Al<sub>5</sub>AsGa<sub>3</sub>P<sub>7</sub> (space group R3m, rhombohedral) by DFT (PBEsol) -> theoretical largest spacing between adjacent energy levels near the Fermi level 1.306 eV, theoretical E<sub>gap</sub> (HOMO-LUMO) 1.306 eV
Ge8S3Se5 (space group P1), neutral S-on-Se antisite (site 3 of 4), 32-atom cell by hybrid DFT (HSE06) -> theoretical largest spacing between adjacent energy levels near the Fermi level 1.593 eV, theoretical E<sub>gap</sub> (HOMO-LUMO) 1.593 eV
trirutile magnesium tantalate, nickel incorporated on the magnesium sublattice, substituted fraction x = 1/4 by hybrid DFT (HSE06) -> theoretical largest spacing between adjacent energy levels near the Fermi level 4.423 eV, theoretical E<sub>gap</sub> (HOMO-LUMO) 4.423 eV, total spin magnetic moment of the cell 2 Bohr magnetons, maximum local spin moment 1.759 Bohr magnetons; vs observed: undoped MgTa2O6 (P42/mnm): band gap 4.28 eV (absorption edge in optical transmission)
MgO<sub>6</sub>Pt<sub>3</sub> (space group Cmmm, orthorhombic), beryllium incorporated on the magnesium sublattice, substituted fraction x = 1/4 by DFT (PBEsol) -> theoretical largest spacing between adjacent energy levels near the Fermi level 0.347 eV, theoretical E<sub>gap</sub> (HOMO-LUMO) 0.347 eV
rock-salt magnesium selenide, niobium incorporated on the magnesium sublattice, substituted fraction x = 1/16 by hybrid DFT (HSE06) (remark: doubtful) -> theoretical largest spacing between adjacent energy levels near the Fermi level 1.248 eV; vs observed: undoped MgSe (zinc blende, F-43m): band gap 4.05 eV (300 K)
BaSr2Mn2Si4O14 (space group C2), neutral Mn vacancy (4-fold site), 46-atom cell by DSH -> theoretical largest spacing between adjacent energy levels near the Fermi level 3.302 eV, theoretical E<sub>gap</sub> (HOMO-LUMO) 3.302 eV, total spin magnetic moment of the cell 9 Bohr magnetons, maximum local spin moment 3.579 Bohr magnetons
Al<sub>4</sub>AsSb<sub>3</sub> (space group I-42m, tetragonal) by hybrid DFT (HSE06) -> theoretical largest spacing between adjacent energy levels near the Fermi level 1.668 eV, theoretical E<sub>gap</sub> (HOMO-LUMO) 1.668 eV
IScTe (space group P3m1, trigonal) by DSH -> theoretical largest spacing between adjacent energy levels near the Fermi level 2.525 eV, theoretical E<sub>gap</sub> (HOMO-LUMO) 2.525 eV
C<sub>3</sub>N<sub>6</sub>Sc<sub>2</sub> (space group R-3c, rhombohedral), gallium incorporated on the carbon sublattice, substituted fraction x = 1/12 by hybrid DFT (HSE06) -> theoretical largest spacing between adjacent energy levels near the Fermi level 3.505 eV, theoretical E<sub>gap</sub> (HOMO-LUMO) 0.784 eV, total spin magnetic moment of the cell 1 Bohr magnetons, maximum local spin moment 0.341 Bohr magnetons
wolframite-type scandium tantalate by WC -> theoretical largest spacing between adjacent energy levels near the Fermi level 4.103 eV, theoretical E<sub>gap</sub> (HOMO-LUMO) 4.103 eV
B<sub>2</sub>Ba<sub>2</sub>ClO<sub>6</sub>Y (space group P2<sub>1</sub>/m, monoclinic) by r²SCAN-L -> theoretical largest spacing between adjacent energy levels near the Fermi level 4.399 eV, theoretical E<sub>gap</sub> (HOMO-LUMO) 4.399 eV
zinc sulfide (space group P3m1, trigonal) by hybrid DFT (HSE06) -> theoretical largest spacing between adjacent energy levels near the Fermi level 3.311 eV, theoretical E<sub>gap</sub> (HOMO-LUMO) 3.311 eV; vs observed: ZnS (β (cubic)): band gap 3.6 eV (direct)
Pb4S3Te (space group Pm) by PBE0 -> theoretical largest spacing between adjacent energy levels near the Fermi level 1.445 eV, theoretical E<sub>gap</sub> (HOMO-LUMO) 1.445 eV
I<sub>5</sub>In<sub>4</sub>Tl (space group Immm, orthorhombic), neutral indium vacancy defect (site 2 of 2), 30 atoms per supercell by hybrid DFT (HSE06) -> theoretical largest spacing between adjacent energy levels near the Fermi level 1.928 eV, theoretical E<sub>gap</sub> (HOMO-LUMO) 0.000 eV
copper cadmium germanium sulfide (space group I-42m, tetragonal) by hybrid DFT (HSE06) -> theoretical largest spacing between adjacent energy levels near the Fermi level 1.642 eV, theoretical E<sub>gap</sub> (HOMO-LUMO) 1.642 eV; vs observed: Cu2CdGeS4 (orthorhombic wurtzite-like, Pmn21): band gap 2.05 eV (quoted from earlier experiment)
two-layer pseudowollastonite (calcium metasilicate) (space group C2/c, monoclinic), bismuth incorporated on the silicon sublattice (site 1 of 2), substituted fraction x = 1/6 by hybrid DFT (HSE06) (remark: doubtful) -> theoretical largest spacing between adjacent energy levels near the Fermi level 2.432 eV
cotunnite hafnium oxide (space group Pnma, orthorhombic), magnesium incorporated on the hafnium sublattice, substituted fraction x = 1/8 by HISS -> theoretical largest spacing between adjacent energy levels near the Fermi level 2.948 eV, theoretical E<sub>gap</sub> (HOMO-LUMO) 2.773 eV, total spin magnetic moment of the cell 2 Bohr magnetons, maximum local spin moment 0.671 Bohr magnetons; vs observed: undoped HfO2 (amorphous): band gap 5.7 eV (electron energy loss spectroscopy)
SnSi7C8 (space group Fmm2) by GFN1-xTB (tight binding) -> theoretical largest spacing between adjacent energy levels near the Fermi level 1.933 eV, theoretical E<sub>gap</sub> (HOMO-LUMO) 1.933 eV
MgBeSe2 (space group Cm), neutral Se vacancy (next to 1 Be), 48-atom cell by hybrid DFT (HSE06) -> theoretical largest spacing between adjacent energy levels near the Fermi level 2.509 eV, theoretical E<sub>gap</sub> (HOMO-LUMO) 2.509 eV
potassium ferrite (space group I-42d, tetragonal), rubidium incorporated on the potassium sublattice, substituted fraction x = 1/8 by DFT (PBEsol) -> theoretical largest spacing between adjacent energy levels near the Fermi level 1.338 eV, theoretical E<sub>gap</sub> (HOMO-LUMO) 1.338 eV
beta-indium monoselenide by RS-DDH -> theoretical largest spacing between adjacent energy levels near the Fermi level 1.320 eV, theoretical E<sub>gap</sub> (HOMO-LUMO) 1.320 eV; vs observed: band gap 1.34 eV (as the energy of the lowest free exciton, at 17 K, by optical absorption, on a single crystal)
Pt<sub>3</sub>S<sub>5</sub>Se<sub>5</sub>Zr<sub>2</sub> (space group P3m1, trigonal), iodine incorporated on the selenium sublattice (site 5 of 5), substituted fraction x = 1/15 by HSE06+D3(BJ) -> theoretical largest spacing between adjacent energy levels near the Fermi level 0.657 eV, theoretical E<sub>gap</sub> (HOMO-LUMO) 0.000 eV
AlLaTe<sub>2</sub> (space group Pm, monoclinic), bismuth incorporated on the tellurium sublattice (next to 1 Al), substituted fraction x = 1/12 by hybrid DFT (HSE06) -> theoretical largest spacing between adjacent energy levels near the Fermi level 0.485 eV, theoretical E<sub>gap</sub> (HOMO-LUMO) 0.000 eV
Eu<sub>3</sub>GaO<sub>6</sub> (space group Cmc2<sub>1</sub>, orthorhombic) by hybrid DFT (HSE06) -> theoretical largest spacing between adjacent energy levels near the Fermi level 3.305 eV, theoretical E<sub>gap</sub> (HOMO-LUMO) 3.305 eV, maximum local spin moment 5.961 Bohr magnetons